DFT results

LaInSi [P6_3/mmc]
functional: PET-OMat-S (machine-learned potential)
lowest optical phonon frequency at Γ (imaginary shown as negative): -54.92 1/cm

MgHgO2 [R-3m]
functional: DFT-r2SCAN
remark: doubtful: two programs disagree under PBEsol
n_e − n_o: 0.261

TaZn2Si [P4/mmm]
functional: PET-OMat-S (machine-learned potential)
bulk modulus B_0: 132 GPa

lonsdaleite germanium, +1% uniaxial deformation along [1-100]
functional: DFT-PBEsol
remark: without LO-TO splitting
maximum zone-center phonon frequency (no LO-TO splitting): 286 1/cm
lab value: unstrained Ge (4-layer polytype, P63/mmc): highest zone-centre phonon = 299 cm⁻¹ (powder, Raman)

Sc2CoPd [P4/mmm]
functional: MACE-MPA-0 (machine-learned potential)
Voigt–Reuss–Hill shear modulus: 47.55 GPa
Hill-averaged Young's modulus: 125.1 GPa
elastic modulus C11: 186.5 GPa
elastic modulus C12: 71.49 GPa
elastic modulus C13: 83.98 GPa
elastic modulus C33: 164.3 GPa

KAsF4 [C2], (001) in-plane biaxial strain of -0.75%
functional: TASK
theoretical electronic band gap: 6.22 eV

Sc2PBi [P63/mmc]
functional: PET-OMAD-S (machine-learned potential)
Voigt–Reuss–Hill shear modulus: 37.44 GPa
Hill-averaged Young's modulus: 96.92 GPa
elastic modulus C11: 105.0 GPa
elastic modulus C12: 52.98 GPa
elastic modulus C13: 66.42 GPa
elastic modulus C33: 137.4 GPa

BeCu2GeTe2Se2 [C2]
functional: DFT-r2SCAN
highest phonon frequency at q = 0 for the cell used in the calculation: 455.2 1/cm
ΔH_mix relative to BeCu2GeTe4 (I-4) and BeCu2GeSe4 (I-4): 25.64 meV/atom

SrCaSn2Te2S2 [P2/m]
functional: DFT-HSE06
V/N: 30.1 A^3/atom

chromium tetraboride (CrB4) [Immm], (001) in-plane biaxial strain of +0.8%
functional: r²SCAN+rVV10
V/N: 7.4 A^3/atom
lab value: unstrained CrB4 (Immm): volume = 7.45 Å³/atom (diffraction)

AgBi3S6 [P-1], +0.8% uniaxial strain along [010]
functional: PET-OMat-S (machine-learned potential)
remark: without LO-TO splitting
maximum zone-center phonon frequency (no LO-TO splitting): 303 1/cm

Ga2Al3P3As2 [R3m]
functional: vdW-DF-cx
theoretical lowest direct band-gap energy E_dir: 1.326 eV

ferroelectric lithium tantalate, (0001) in-plane biaxial strain of +1.5%
functional: vdW-DF-cx
strain-induced change in total energy: 3.311 meV/atom
mean in-plane stress (negative in compression): 3.274 GPa

Co2AlSi2 [P-3m1], (0001) in-plane biaxial strain of +3%
functional: DFT-r2SCAN
D(E) averaged from about 0.2 eV below to about 0.2 eV above E_F: 0.330 states/eV per atom
strain-induced change in total energy: 24.61 meV/atom
mean in-plane stress (negative in compression): 10.27 GPa

TiNb2RuN2 [Imm2], in the unit cell of TiMo2RuN2
functional: DFT-HSE06
theoretical electronic band gap: 0.00 eV

Cd3GeI8 [R-3m]
functional: r²SCAN+rVV10
a-axis lattice constant: 8.481 Å
c: 20.78 Å
theoretical density: 5.486 g/cm3
average nearest-neighbor distance: 2.995 Å
distance from cadmium to the closest atom in its first coordination shell: 2.988 Å
maximum distance from Cd to its first-shell neighbors: 2.999 Å

AuBiS2 [R-3m], (0001) in-plane biaxial strain of +0.75%
functional: DFT-PBEsol
V/N: 28.4 A^3/atom

Rb4K2OTe2 [I4/mmm]
functional: DFT-PBEsol
ε_s: 10.4

AgAu5Ga2 [I4/mmm]
functional: PET-MAD-S 1.6 (machine-learned potential)
remark: doubtful: it relaxed to a cell whose proportions differ from the given one's by over 8%
elastic modulus C11: 79.89 GPa
elastic modulus C12: 81.37 GPa
elastic modulus C13: 94.46 GPa
elastic modulus C33: 149.0 GPa
elastic modulus C44: 12.98 GPa

ZnIn2 [I4/mcm]
functional: PET-OMat-S (machine-learned potential)
V/N: 23.2 A^3/atom

Cs2Li2MgZnS4 [C222]
functional: PBEsol+D3(BJ)
bulk modulus B_0: 37 GPa

In2GaAlP4 [I-4]
functional: DFT-PBEsol
formation enthalpy: -0.35 eV per atom

Zr2CSb [P6_3/mmc]
functional: MS1
D(E) averaged from about 0.2 eV below to about 0.2 eV above E_F: 0.483 states/eV per atom

YZrF6 [Fm-3m], +1% uniaxial strain along [110]
functional: r²SCAN+rVV10
D(E) averaged from about 0.2 eV below to about 0.2 eV above E_F: 0.953 states/eV per atom
strain-induced change in total energy: -0.129 meV/atom
axial stress under uniaxial loading (tensile positive): -0.205 GPa

ZrNbSe4 [I-4m2], -1.5% strain along [001], no Poisson relaxation
functional: DFT-HSE06
theoretical electronic band gap: 0.00 eV

Mg2Cu3P [R-3m], in the unit cell of Mg2Cu3As
functional: DFT-r2SCAN
lowest optical phonon frequency at Γ (imaginary shown as negative): 85.57 1/cm

MnRu2Sn [R-3m]
functional: DFT-r2SCAN
theoretical electronic band gap: 0.00 eV

PbGeSnSSe2 [Amm2]
functional: rev-vdW-DF2
remark: doubtful: the cell and its end members may not have kept one structure
ΔH_mix relative to Pb2SnSSe2 (I4mm) and Ge2SnSSe2 (I4mm): 18.87 meV/atom

As2SSe2 [R-3m], (0001) in-plane biaxial strain of +3%
functional: CHGNet 0.3.0+D3(BJ) (machine-learned potential)
strain-induced change in total energy: 4.783 meV/atom
mean in-plane stress (negative in compression): 1.261 GPa

SrCu4Ag [F-43m]
functional: WC
D(E) averaged from about 0.2 eV below to about 0.2 eV above E_F: 0.579 states/eV per atom

InGa3AlSb5 [Imm2]
functional: DFT-PBEsol
Voigt–Reuss–Hill shear modulus: 27.64 GPa
Hill-averaged Young's modulus: 69.93 GPa
ν_H: 0.265
H_V (empirical estimate): 4.173 GPa
polycrystalline longitudinal sound velocity: 4.024 km s⁻¹
shear sound speed (polycrystalline): 2.275 km s⁻¹

Ba2SrIn [P4mm]
functional: LDA (VWN)
theoretical electronic band gap: 0.00 eV